Calculations on a silver dopant on a copper site in chalcopyrite AlCuSe₂ (10% Ag doping) with DFT (LDA) yield a computed largest energy gap near the Fermi level of 0.809 eV and a computed HOMO-LUMO gap of 0.809 eV. Experimentally, undoped AlCuSe2 (I-42d) has a band gap of 2.7 eV. Calculations on a silicon dopant on an indium site in InKO₂ in R3̄m (1 out of 7) with r2SCAN+D3(BJ) yield a computed largest energy gap near the Fermi level of 2.663 eV and a computed HOMO-LUMO gap of 0.000 eV. With M06-SX, we obtain for Al₃In₄P₅Sb₂ in Cm a computed largest energy gap near the Fermi level of 1.388 eV and a computed HOMO-LUMO gap of 1.388 eV. With HISS, we obtain for Zn₄Cd₂S₃Se₃ in Pm a computed largest energy gap near the Fermi level of 2.609 eV and a computed HOMO-LUMO gap of 2.609 eV. With DFT-HSE06, we obtain for a lead dopant on a calcium site (12-fold site) in Ca₂AsH in Cmcm (1 out of 16) a computed largest energy gap near the Fermi level of 1.947 eV and a computed HOMO-LUMO gap of 1.947 eV. Calculations on a neutral Ga vacancy in Na2Ga2SSe3 in C2 (48-atom cell) with DFT-r2SCAN yield a computed largest energy gap near the Fermi level of 1.664 eV and a computed HOMO-LUMO gap of 0.282 eV. Calculations on a neutral silicon-site vacancy (site 2 of 3) in Ge₅Si₃ in Pm (supercell size: 32 atoms) with DFT-HSE06 yield a computed largest energy gap near the Fermi level of 0.263 eV and a computed HOMO-LUMO gap of 0.000 eV. Calculations on a lithium dopant on an indium site in InSiTe₃ in P3̄1m (1 out of 6) with TM yield a computed largest energy gap near the Fermi level of 0.479 eV and a computed HOMO-LUMO gap of 0.000 eV. Calculations on a lead dopant on a tin site (site 1 of 4) in SiSn in P3m1 (1 out of 16) with DD-r2SCANH yield a computed largest energy gap near the Fermi level of 0.607 eV and a computed HOMO-LUMO gap of 0.607 eV. Calculations on In₂B₂₅P₂₇ in R3m (long dopant–dopant distance) with GFN1-xTB (tight binding) yield a computed largest energy gap near the Fermi level of 1.479 eV and a computed HOMO-LUMO gap of 1.479 eV. Calculations on a neutral tin-on-germanium antisite (site 8 of 8) in SnGe₄Si in Cm (supercell size: 36 atoms) with DFT-r2SCAN yield a computed largest energy gap near the Fermi level of 0.353 eV and a computed HOMO-LUMO gap of 0.353 eV. With DFT-HSE06, we obtain for a neutral barium-on-lithium antisite in Ba₂LiNaH₆ in P4/mmm (supercell size: 40 atoms) a computed largest energy gap near the Fermi level of 2.372 eV, a computed HOMO-LUMO gap of 0.247 eV, a net spin magnetization integrated over the cell of 1 μ_B and a largest atomic spin magnetic moment of 0.073 μ_B. Calculations on Zn₂Cd₅STe₆ in P1 with DFT-HSE06 yield a computed largest energy gap near the Fermi level of 1.562 eV and a computed HOMO-LUMO gap of 1.562 eV. With DFT-HSE06, we obtain for neutral helium at an interstitial site in Cr₅CsS₈ in C2/m (supercell size: 28 atoms) (remark: not the ground state) a computed largest energy gap near the Fermi level of 1.699 eV, a computed HOMO-LUMO gap of 1.699 eV, a net spin magnetization integrated over the cell of 30 μ_B and a largest atomic spin magnetic moment of 3.005 μ_B. Calculations on a neutral N interstitial in LaZrNO2 in Pnma (40-atom cell) with DFT-PBEsol (remark: doubtful) yield a computed largest energy gap near the Fermi level of 0.645 eV. Measurements on undoped LaZrNO2 (Pnma) find a band gap of 2.8 eV. With DFT-r2SCAN, we obtain for a neutral sulfur-on-selenium antisite (site 1 of 3) in Sn₂Pb₈S₅Se₅ in P1̄ (supercell size: 40 atoms) a computed largest energy gap near the Fermi level of 0.447 eV and a computed HOMO-LUMO gap of 0.447 eV.